First-principles data

- ScSi2NbO8 in I-4, neutral vacancy on the Nb sublattice (V_Nb), 48-atom cell: r2SCAN50 theoretical gap between filled and empty levels 0.000 eV, net spin moment of the cell 5 μB, largest spin moment on one atom 0.874 μB
- Hf2InC in R3m, (11-20) surface, 8.2 Å film: HSE12s theoretical band gap 0.00 eV [expt.: bulk Hf2InC (211 MAX phase, P63/mmc): band gap = 0 eV (a metal, no gap)]
- Rh4NiZn in C2/m, (010) surface, 15.7 Å film: r2SCAN work function 4.26 eV
- Hf2SnS5Se, neutral Se-on-S antisite (site 2 of 5) in a sheet, 27-atom cell: HSEsol theoretical widest gap near the Fermi level 1.584 eV, theoretical gap between filled and empty levels 1.584 eV
- 6R-tantalum diselenide, substitutional Rh impurity at the Ta site (Rh_Ta) (site 1 of 2), 1 in 8: rVV10 (remark: doubtful: the cells may differ in a second way, such as a distortion that only some of them made, so their differences needn't come from the stated change) density of states within about 0.4 eV of the Fermi level 0.502 states/eV per atom
- ilmenite-type SnTiO3 in R-3, sheet, 2 layers: optPBE-vdW cleavage energy 0.21 J/m2
- germania in Ima2, substitutional Sn impurity at the Ge site (Sn_Ge), 12.5% Sn: HISS theoretical widest gap near the Fermi level 6.541 eV, theoretical gap between filled and empty levels 6.541 eV [expt.: undoped GeO2 (rutile, P42/mnm): band gap = 4.68 eV (10 K, optical absorption)]
- Sn2GeTe2Se2 in C2/m: r2SCAN formation energy -0.19 eV/atom
- (11-20)-oriented MgTi3O6 surface in R-3, 5.2 Å film: HSE06 theoretical band gap 1.61 eV
- PdNi4 in I4/m: HSE03 magnetic moment 0.74 μB/atom
- Zr5InPb3 in P63/mcm, substitutional Na impurity at the Zr site (Na_Zr) (7-fold site), 1 in 20: r2SCAN+SOC density of states within about 0.4 eV of the Fermi level 0.673 states/eV per atom
- Na2BeGeSe4 in I-4, Bi substituting for Ge, 1 in 4: r2SCAN substitution energy 1.33 eV
- LiScRhSb in F-43m, substitutional Ru impurity at the Rh site (Ru_Rh), 1 in 8: r2SCAN+rVV10 substitution energy 1.18 eV
- (11-20)-oriented InSnSb surface in R3m, 8.5 Å film: mBEEF work function 4.54 eV
- V2WFe in Fm-3m, neutral vacancy on the W sublattice (v_W), 32-atom cell: HSE06 density of states within about 0.4 eV of the Fermi level 0.286 states/eV per atom
- (10-11)-oriented Co2CuSn4 surface in R-3m, 3.5 Å film: HSE06 (remark: doubtful: it includes the strain energy of another functional's geometry) surface energy 0.97 J/m2
- Ba2CuGa7 in P4mm: HSE06 (remark: doubtful) density of states within about 0.4 eV of the Fermi level 0.296 states/eV per atom
- V2W in Fd-3m: HSE12s density of states within about 0.4 eV of the Fermi level 0.441 states/eV per atom
- (100)-oriented cobalt distannide surface in I4/mcm, 12.6 Å film: r2SCAN mean distance to the nearest neighbour 2.589 Å, distance between the film's outermost nuclei 11.67 Å, shortest distance between two atoms 2.529 Å
- (010)-oriented Pb3SnS4 surface in P21/m, 10.3 Å film: PBEsol surface energy 0.44 J/m2
- NiAs-type scandium monotelluride, substitutional Ag impurity at the Sc site (Ag_Sc), 1 in 18: PBEsol (remark: doubtful) substitution energy 1.70 eV
- Sr2AgAuO4 in C2/m, neutral Ag-on-Sr antisite, 24-atom cell: r2SCAN theoretical widest gap near the Fermi level 1.536 eV, theoretical gap between filled and empty levels 0.000 eV
- In6P5As in C2, (100) surface, 18.8 Å film: HSE06 theoretical band gap 1.49 eV
- Zr3C2N in P-3m1: MACE-MPA-0 (machine-learned potential) elastic constant C44 188.6 GPa, Poisson's ratio (Hill average) 0.219, longitudinal speed of sound in a polycrystal 8.693 km/s, transverse speed of sound in a polycrystal 5.213 km/s, elastic Debye temperature 733.4 K